B2 GaRu by PET-MAD-S 1.6 (machine-learned potential) → bulk modulus B 187 GPa
NbInPb₂O₆ [Amm2, orthorhombic] by GGA-PBEsol → frequency of the lowest Γ-point optical mode (negative values denote imaginary frequencies) 46.72 1/cm
GaP [R-3m, rhombohedral], under biaxial strain of -1.6% in the (10-10) plane by GGA-PBE → out-of-plane strain ε_⊥ for the (10-10) orientation 0.811 %
B2 RuTa by WC → cell volume per atom 15.6 A^3/atom [expt.: volume = 16.19 Å³/atom (diffraction)]
Co₂P [Fm-3m, cubic] by DFT-LDA → DOS within ~0.2 eV of E_F 0.511 states/eV per atom, ⟨v_F⟩ 4.972 10⁵ m/s, VRH shear modulus G 123.8 GPa, Young's modulus E in the Hill approximation 321.4 GPa, elastic stiffness c11 490.0 GPa, elastic stiffness c12 153.0 GPa
SnSSe [C2/m], +1% uniaxial strain along [010] by PBE+D3(BJ) → largest S–ligand distance in the first coordination shell 2.622 angstrom, mean transverse strain ε_trans -0.312 %
GaS, sheet by MACE-MPA-0 (machine-learned potential) → average in-plane Young's modulus Y_2D 81.04 N/m
BiTeBr [Pnma, orthorhombic] by rVV10 → frequency of the lowest Γ-point optical mode (negative values denote imaginary frequencies) 19.03 1/cm
2H-SiC, uniaxial strain ∥ [0001]: +1%, transverse dimensions constant by GGA-PBE → strain energy E_s 1.700 meV atom⁻¹, uniaxial stress σ (positive in tension) 5.219 GPa
tetragonal TiPbO₃ by GGA-PBEsol → frequency of the lowest Γ-point optical mode (negative values denote imaginary frequencies) 89.30 1/cm, average ε_∞ 7.189, zero-frequency electronic refractive index (directional average) 2.681, n_e − n_o -0.111 [expt.: electronic permittivity = 7 (300 K), refractive index = 2.668 (ceramic, at 633 nm, 300 K, ellipsometry)]
InS [Fm-3m, cubic] by PBE+D3(BJ) → formation energy -0.53 eV per atom [expt.: InS (Pnnm): formation enthalpy = -138.1 kJ/mol (298.15 K)]
Ru₂CoSi₆ [P-3m1, trigonal] by PET-OMat-S (machine-learned potential) → frequency of the lowest Γ-point optical mode (negative values denote imaginary frequencies) 94.14 1/cm
wurtzite GaN [P6₃mc, hexagonal], under biaxial strain of +3% in the (0001) plane, other dimensions fixed by HSE06@PBE → calculated direct band gap 2.690 eV [expt.: unstrained GaN (wurtzite, P63mc): band gap = 3.4 eV (at Γ)]
Sn₂Cu₃Au₃ [Amm2, orthorhombic] by GGA-PBEsol → DOS within ~0.2 eV of E_F 0.268 states/eV per atom
MgHg₂STe₂ [Imm2, orthorhombic], +1% uniaxial strain parallel to [100] by DFT-LDA (remark: doubtful: the gap is so narrow that the bands may be crossed or inverted) → calculated direct band gap 0.022 eV
ordered Cd₀.₅Zn₀.₅S [P3m1, trigonal], lattice fixed to that of CdZnSe₂ by TPSS → CBM effective mass 0.14 m₀
Al₄Ni₃Cu [P4/mmm, tetragonal], lattice fixed to that of PtNi₃Al₄ by GGA-PBEsol → calculated energy gap 0.00 eV
SnHfS₂Se₂ [P3m1, trigonal], under biaxial strain of -1.5% in the (0001) plane by PBE+D3(BJ) → strain energy E_s 5.001 meV atom⁻¹, average in-plane stress (tensile positive) -2.324 GPa
Pt₂Mn₃Fe₅ [R-3m, rhombohedral] by PET-OMat-S (machine-learned potential) → frequency of the lowest Γ-point optical mode (negative values denote imaginary frequencies) 80.09 1/cm
Al₆NiCoRu [P3m1, trigonal] by MACE-MPA-0 (machine-learned potential) → cell volume per atom 15.7 A^3/atom
ordered W₀.₅Mo₀.₅O₃ [P4/mmm, tetragonal] by AM05+U → cell volume per atom 13.7 A^3/atom
AlGa₂P₃ [I-4m2, tetragonal], under biaxial strain of -2.4% in the (001) plane by PET-MAD-S 1.6 (machine-learned potential) → strain energy E_s 9.719 meV atom⁻¹, average in-plane stress (tensile positive) -3.293 GPa
cinnabar-type HgSe [P3₂21, trigonal], lattice fixed to that of HgS by HSE → calculated direct band gap 1.209 eV [expt.: unstrained HgSe (F-43m): band gap = 0.0 eV (zero-gap material)]
ordered Ge₁.₅Si₁.₅N₄ [R3, rhombohedral], -0.75% uniaxial strain parallel to [0001] by GGA-PBEsol → calculated direct band gap 3.141 eV